First-principles data

half-Heusler LiZnN
functional: AM05
atomic volume: 9.5 Å³/atom
experiment: volume 9.67 Å³/atom (diffraction)

orthorhombic Ni<sub>3</sub>V<sub>2</sub>O<sub>8</sub> in Cmce
functional: LAK
formation energy per atom: -2.13 eV per atom

tetragonal ThOS in P4/nmm
functional: r2SCAN+D4
calculated smallest direct band-gap energy E<sub>g</sub>,dir: 1.50 eV
experiment: optical gap 2.22 eV (at an unstated temperature, by optical absorption, on a single crystal)

B2 TiOs in Pm-3m
functional: LAK
atomic volume: 15.0 Å³/atom
experiment: volume 14.61 Å³/atom (diffraction)

KInS2 in C2/c
functional: PBE0
formation energy per atom: -1.09 eV per atom

rhombohedral Sc<sub>3</sub>CrO<sub>6</sub> in R-3
functional: LAK
formation energy per atom: -3.53 eV per atom

hcp Dy in P63/mmc
functional: RPBE
bulk modulus: 39 GPa
experiment: bulk modulus 40.327 GPa (298 K, isothermal)

CdI2-type CoBr<sub>2</sub>
functional: PBE0
calculated smallest direct band-gap energy E<sub>g</sub>,dir: 4.34 eV
experiment: CoBr2 (P-3m1): band gap 3.0 eV (film, 1 layer, scanning tunnelling spectroscopy)

cubic CoSe<sub>2</sub> in Pa-3
functional: vdW-DF2
net magnetic moment μ: 0.33 μB/atom

orthorhombic BaMgF<sub>4</sub> in Cmc2<sub>1</sub>
functional: r2SCAN+D4
atomic volume: 14.4 Å³/atom
experiment: volume 14.53 Å³/atom (250 K, diffraction)

Na6Si3OS8 in P21/c
functional: SCAN
formation energy per atom: -1.39 eV per atom

YbTe in Fm-3m
functional: DFT-r2SCAN
cohesion energy: 3.98 eV per atom

orthorhombic CuSe<sub>3</sub>Br in Pmna
functional: r2SCANh
shear modulus (isotropic average): 11.0 GPa
isotropic Young's modulus: 28.1 GPa
polycrystalline Poisson's ratio ν: 0.280
elastic constant C<sub>11</sub>: 74.5 GPa
elastic constant C<sub>12</sub>: 12.5 GPa
elastic constant C<sub>13</sub>: 20.5 GPa

hexagonal P4O10 in R3c
functional: vdW-DF-cx
cell parameter a: 10.252 angstrom
lattice parameter c: 13.675 angstrom
experiment: a = 10.2, c = 13.5 Å (diffraction)

fluorite CdF<sub>2</sub>
functional: BEEF-vdW
zone-center TO phonon frequency: 188 1/cm
experiment: zone-centre TO phonon 202 cm⁻¹ (fluorite, single crystal, 295 K)

trigonal SbI<sub>3</sub>
functional: DFT-PBE
cell parameter a: 7.674 angstrom
lattice parameter c: 23.209 angstrom
experiment: a = 7.48 Å (BiI3 type)

D023 HfAl<sub>3</sub>
functional: DFT-PBEsol
atomic volume: 16.8 Å³/atom

chalcopyrite ZnGeP<sub>2</sub>, geometry optimized with r2SCAN
functional: QSGW with the vertex
calculated band gap: 2.08 eV
experiment: band gap 2.2 eV (chalcopyrite, 0 K, direct)

B1 RbI
functional: MS2
elastic constant C<sub>33</sub>: 26.6 GPa
elastic constant C<sub>44</sub>: 3.0 GPa
elastic constant C<sub>66</sub>: 3.0 GPa
experiment: C44 2.79 GPa (cubic, single crystal, 260 K)

α-As
functional: r2SCAN+D3
bulk modulus: 44 GPa
experiment: bulk modulus 59 GPa

rocksalt CaS
functional: RPBE
formation energy per atom: -2.08 eV per atom
experiment: formation enthalpy -482 kJ/mol (cubic)

cubic Laves phase HfZn<sub>2</sub>
functional: vdW-DF2
longitudinal elastic wave velocity: 3.92 km s⁻¹
transverse sound velocity v<sub>t</sub>: 2.11 km s⁻¹
θ<sub>Debye</sub>: 270 K
experiment: Debye temperature 289 K (cubic Laves, MgCu2 type, calorimetric, low-temperature heat capacity)

EuWO4 in I41/a
functional: PBE+D3
remark: D3 may have made this false
site-resolved spin magnetic moment of Eu: 6.59 μB
site-resolved spin magnetic moment of W: 0.08 μB

ilmenite-type CoTiO<sub>3</sub>
functional: DFT-r2SCAN
calculated smallest direct band-gap energy E<sub>g</sub>,dir: 1.41 eV